[the RPA on formation and cohesion (on r2SCAN's orbitals)] Zr2CdC [P63/mmc] (remark: from hcp Zr): E_f (RPA) = -0.62 eV per atom
[the RPA on formation and cohesion (on r2SCAN's orbitals)] PtSn4 [P3121] (remark: from white Sn): E_f (RPA) = -0.29 eV per atom
[the RPA on formation and cohesion (on r2SCAN's orbitals)] MoPt2-type VNi2: E_f (RPA) = -0.22 eV per atom
[the RPA on formation and cohesion (on r2SCAN's orbitals)] indium monotelluride-I (remark: from fcc In): E_f (RPA) = -0.38 eV per atom [measured: formation enthalpy -17.2 kcal/mol (298 K)]
[the RPA on formation and cohesion (on r2SCAN's orbitals)] beta-tantalum [#136]: E_f (RPA) = 0.03 eV per atom, cohesive energy E_coh from ACFDT-RPA = 8.05 eV per atom [measured: Ta (Im-3m): cohesive energy 186.8 kcal/mol (298 K)]
[the RPA on formation and cohesion (on r2SCAN's orbitals)] MgMoO4 [P-1]: E_f (RPA) = -2.37 eV per atom, cohesive energy E_coh from ACFDT-RPA = 5.29 eV per atom [measured: MgMoO4 (monoclinic, C2/m): formation enthalpy -1400.4 kJ/mol (298 K)]
[the RPA on formation and cohesion (on r2SCAN's orbitals)] γ-silicon nitride: E_f (RPA) = -1.07 eV per atom, cohesive energy E_coh from ACFDT-RPA = 5.71 eV per atom [measured: formation enthalpy -1.149 eV/atom (powder, oxide melt drop solution calorimetry); Si3N4 (hexagonal): cohesive energy 5.93 eV per atom (atomization energy from thermochemical data at 298 K)]
[the RPA on formation and cohesion (on r2SCAN's orbitals)] intermetallic Rb2BaAu4 [#71]: E_f (RPA) = -0.41 eV per atom